Calculated properties

compound	symmetry	system	functional	remark	result	measured
ZrNi4P2	P42/mnm	(001) surface, 3.5 Å film	DFT-PBEsol	-	work function Φ 4.63 eV	-
tetragonal Ag2RuV(101) slab	P4/nmm, tetragonal	8.6 Å film	SCAN+rVV10	-	work function Φ 4.45 eV	-
chalcopyrite CuBS2	-	Te at the B position, 1 in 8	DFT-r2SCAN	-	calculated largest energy gap near the Fermi level 0.634 eV; calculated highest occupied to lowest unoccupied eigenvalue gap 0.000 eV	CuBS2 (I-42d): optical gap = 3.61 eV (at an unstated temperature, by diffuse reflectance, on a powder)
orthorhombic Sn5Si7	Pmm2, orthorhombic	neutral vacancy on the Si sublattice (site 5 of 7), 24-atom cell	DFT-r2SCAN	-	calculated highest occupied to lowest unoccupied eigenvalue gap 0.000 eV	-
tetragonal HfSrO3	-	Re at the Hf position, 1 in 8	DFT-HSE06	doubtful: two programs disagree under PBEsol	largest local spin magnetic moment μ_spin 1.740 μ_B	-
ScAgF4	P21/c	(010) surface, 5.2 Å film	DFT-PBEsol	-	surface energy σ 0.22 J m-2	-
monoclinic TiRbSe2(001) slab	C2/c, monoclinic	11.0 Å film	DFT-r2SCAN	-	surface energy σ 0.64 J m-2	-
BaZrN2	-	(100) film, about 10 Å thick, with Sr for the outermost Ba	DFT-HSE06	-	calculated minimum vertical band gap 1.978 eV	-